Experimentally, HfSiO4 (hafnon (zircon structure), I41/amd) has a formation enthalpy of -2050.6 kJ/mol (298 K, drop solution calorimetry). Calculations on monoclinic hafnium silicate (space group P2) with GGA-PBE (remark: doubtful: it includes the strain energy of another functional's geometry) yield a ΔH_f of -2.9 eV per atom.

Calculations on rhombohedral As4Ga3In2P (space group R3m) with PBE+D3 (remark: doubtful: it includes the strain energy of another functional's geometry) yield a ΔH_f of -0.3 eV per atom.

Calculations on tetragonal Pb2SeTe (space group P4mm) (-0.5% uniaxial strain along [001]) with r²SCAN yield a unit cell dimension a of 4.504 Å, a lattice parameter c of 6.423 Å, a density of 7.913 g/cc, an avg. NN distance r_NN of 3.030 Å, a minimum distance from Te to its nearest neighbors of 3.138 Å and a longest Te bond length in the first coordination shell of 3.285 Å.

With GGA-PBEsol, we obtain for W2MoSi6 (space group C2/m) (-1.5% uniaxial strain along [100]) an average volume per atom of 13 A^3/atom.

Calculations on tetragonal lanthanum niobate (space group P-4m2) with SCAN yield a directionally averaged hole effective mass (harmonic mean) of 4.335 m₀.

Calculations on rhombohedral MgS2Sr (space group R-3m) with GGA-PBEsol yield an average volume per atom of 22 A^3/atom.

Calculations on cubic SrTiO3 (space group Pm-3m) (on the lattice of BaTiO3) with GGA-PBE yield an avg. NN distance r_NN of 2.177 Å and an avg. NN distance at the Sr site (12 neighbors) of 2.844 Å.

Calculations on cubic Hg4SSe3 (space group P-43m) with GGA-PBEsol yield an average volume per atom of 28 A^3/atom.

As measured, CsCa2Nb3O10 (Pna21) has a band gap of 3.65 eV (powder, diffuse reflectance). Calculations on CsCa2Nb3O10 (space group P4/mmm) with HSE06@PBE yield a calculated direct band gap of 4.054 eV.

With GGA-PBEsol, we obtain for Ca6As2Cl3Br3 (space group Pmmm) (-1.5% biaxial strain in the (001) plane) a longest Br bond length in the first coordination shell of 2.905 Å and a relative change in the (001) interplanar spacing of 0.395 %.

With PET-MAD-S 1.6 (machine-learned potential), we obtain for Ga2NP (space group P3m1) an average volume per atom of 16 A^3/atom.

With r2SCAN+rVV10, we obtain for rhombohedral CoFe (space group R-3m) (remark: doubtful: it includes the strain energy of another functional's geometry) a ΔH_f of 0.0 eV per atom.

With GGA-PBE, we obtain for tetragonal BNi15Ti5 (space group P4/mmm) a magnetic moment per atom of 0.0 μ_B/atom.

Calculations on tetragonal FeGeNi2 (space group P4/mmm) with GGA-PBE (remark: not the ground state) yield an electronic density of states near the Fermi level (within about 0.2 eV) of 0.755 states/eV per atom, an average v_F of 2.207 10⁵ m/s, a spin polarization near the Fermi level of -51.34 % and a maximum site-projected spin moment of 2.196 Bohr magnetons.

Calculations on trigonal HfMo2N3 (space group P-3m1) (on the lattice of HfTa2N3) with GGA-PBE yield an avg. NN distance r_NN of 2.212 Å and an avg. NN distance at the Mo site (6 neighbors) of 2.227 Å.

When WO3 (P21/c) is measured, the formation enthalpy is -201.45 kcal/mol (298 K, yellow form). With GGA-PBEsol, we obtain for tetragonal WO3 (space group P4/ncc) (remark: doubtful: it includes the strain energy of another functional's geometry) a ΔH_f of -2.2 eV per atom.

Calculations on monoclinic C5Nb2TaW3 (space group Cm) with r²SCAN yield a calculated electronic band gap of 0.0 eV.

With rev-vdW-DF2, we obtain for 2H-molybdenum ditelluride (+2% uniaxial strain along [11-20]) a lowest ω_opt(Γ) (< 0 if imaginary) of 24.28 cm^-1.

With PBE0@PBE, we obtain for a freestanding sheet of GaInS2 a calculated electronic band gap of 3.4 eV.

Calculations on CdSnO3 (space group R32) with PET-MAD-S 1.6+D3(BJ) (machine-learned potential) yield an average volume per atom of 13 A^3/atom.

Calculations on In7AlP3Sb5 (space group P3m1) with GGA-PBEsol yield an average volume per atom of 30 A^3/atom.

Calculations on rhombohedral Al2O6PbZr (space group R32) with GGA-PBE yield a directionally averaged hole effective mass (harmonic mean) of 1.371 m₀.

With GGA-PBEsol, we obtain for Pb2ZrTiO6 (space group P4/mmm) an average volume per atom of 13 A^3/atom.

Calculations on Mg3SeTe2 (space group P3m1) (+1% biaxial strain in the (0001) plane) with GW (G0W0 from PBE) yield a calculated electronic band gap of 3.1 eV.

With SevenNet-l3i5 (machine-learned potential), we obtain for Mg3ZnO4 (space group P4/mmm) an energy relative to the R-3m phase of -2.45 meV atom⁻¹.

With revPBE, we obtain for AlNZr2 MAX phase (+2% biaxial strain in the (0001) plane) an electronic density of states near the Fermi level (within about 0.2 eV) of 0.398 states/eV per atom.

With GGA-PBE, we obtain for B2 RhAl (space group Pm-3m) an average v_F of 5.114 10⁵ m/s.

Calculations on rhombohedral scandium oxide (space group R-3c) (-3% uniaxial strain along [1-100]) with GGA-PBEsol yield a total energy per atom referenced to zero strain of 7.599 meV atom⁻¹ and a uniaxial tensile stress (negative in compression) of -6.999 GPa.

When NaN3 (C2/m) is measured, a = 6.211, b = 3.658, c = 5.323 Å (on the paper's own axes). When NaN3 (hexagonal, R-3m) is measured, the density is 1.846 g/cm³ (293 K). With GGA-PBEsol, we obtain for monoclinic sodium azide a unit cell dimension a of 6.242 Å, a b-axis lattice constant of 3.655 Å, a lattice parameter c of 5.354 Å, a density of 1.869 g/cc, an avg. NN distance r_NN of 1.506 Å and an interaxial angle β in the conventional cell of 108.9 deg.

Calculations on trigonal AlGaP2 (space group P3m1) with PBEsol+D3(BJ) yield a directionally averaged hole effective mass (harmonic mean) of 0.302 m₀.

With MACE-MPA-0 (machine-learned potential), we obtain for Lu (space group P63/mmc) a lowest ω_opt(Γ) (< 0 if imaginary) of 52.51 cm^-1.

Calculations on monoclinic MnTe3Zn2 (space group Cm) (+1.6% uniaxial strain along [100], other dimensions held) with GGA-PBE yield an avg. NN distance r_NN of 2.693 Å, a minimum distance from Te to its nearest neighbors of 2.685 Å and a longest Te bond length in the first coordination shell of 2.733 Å.